TaVC2 (P4/mmm, #123)
functional: PBE
formation energy from the elements: -0.53 eV per atom

BiSb3Te6 (Cm, #8)
functional: PET-MAD-S 1.6 (machine-learned potential)
remark: doubtful: it includes the strain energy of another functional's geometry
formation energy from the elements: -0.09 eV per atom

ordered Ge0.25Sn0.75O2 (P-4m2, #115)
functional: PBEsol
formation energy from the elements: -1.32 eV per atom

3R-WS2 (R3m, #160)
functional: r2SCAN+rVV10
remark: doubtful: it includes the strain energy of another functional's geometry
formation energy from the elements: -0.96 eV per atom
experiment: WS2 (P63/mmc): formation enthalpy -259.4 kJ/mol (thermochemical tables)

In6Al2Te7S (Amm2)
functional: MACE-MPA-0 (machine-learned potential)
formation energy from the elements: -0.37 eV per atom

L12 HfRh3
functional: SevenNet-0 (machine-learned potential)
formation energy from the elements: -0.78 eV per atom

Si6GeC2Sn3 (Cm, #8)
functional: LAK
remark: doubtful: it includes the strain energy of another functional's geometry
formation energy from the elements: 0.50 eV per atom

Cu3VSeS3 (R3m, #160)
functional: PBE
formation energy from the elements: -0.59 eV per atom

Zr2Ti2Te5Se3, sheet
functional: PBEsol
formation energy from the elements: -0.91 eV per atom

MgGa2SnN4 (Pm, #6)
functional: PBEsol
formation energy from the elements: -0.45 eV per atom

TiNiCd (P-62m)
functional: MACE-MPA-0 (machine-learned potential)
formation energy from the elements: -0.09 eV per atom

ordered Cd0.5Zn0.5S (R3m, #160)
functional: LDA
formation energy from the elements: -0.77 eV per atom

MoReS4 (Cm, #8)
functional: LDA
formation energy from the elements: -0.87 eV per atom

Pb2ZrSnO6 (P4mm)
functional: PBE
remark: doubtful: it includes the strain energy of another functional's geometry
formation energy from the elements: -1.86 eV per atom

Cs2Ga2Te3S (P1, #1)
functional: PET-OMat-S+D3(BJ) (machine-learned potential)
formation energy from the elements: -0.80 eV per atom

NbSe4 (P4/mcc, #124)
functional: r²SCAN
remark: doubtful: it includes the strain energy of another functional's geometry
formation energy from the elements: -0.58 eV per atom

TaMoS4 (C2/m)
functional: rev-vdW-DF2
remark: doubtful: it includes the strain energy of another functional's geometry
formation energy from the elements: -1.11 eV per atom

Zr4PtZn (C2/m, #12)
functional: LDA
remark: doubtful: it includes the strain energy of another functional's geometry
formation energy from the elements: -0.45 eV per atom

SnBiSbTe4 (C2/m, #12)
functional: r²SCAN
remark: doubtful: it includes the strain energy of another functional's geometry
formation energy from the elements: -0.22 eV per atom

roquesite (CuInS2)
functional: r²SCAN
remark: doubtful: it includes the strain energy of another functional's geometry
formation energy from the elements: -0.65 eV per atom
experiment: formation enthalpy -222 kJ/mol, or -0.574 eV per atom (give or take 0.034, from 902 to 1,110 K, by Knudsen-cell mass spectrometry)

Ti2GaSi (Pmc2_1, #26)
functional: PBE
formation energy from the elements: -0.58 eV per atom

HfTa2C3 (Immm, #71)
functional: PET-MAD-S 1.6 (machine-learned potential)
formation energy from the elements: -0.88 eV per atom

BiSbTe3 (P2/m)
functional: PBE+D3(BJ)
formation energy from the elements: -0.17 eV per atom

Y2ScAlO6 (R3, #146)
functional: PBE
remark: doubtful: it includes the strain energy of another functional's geometry
formation energy from the elements: -3.37 eV per atom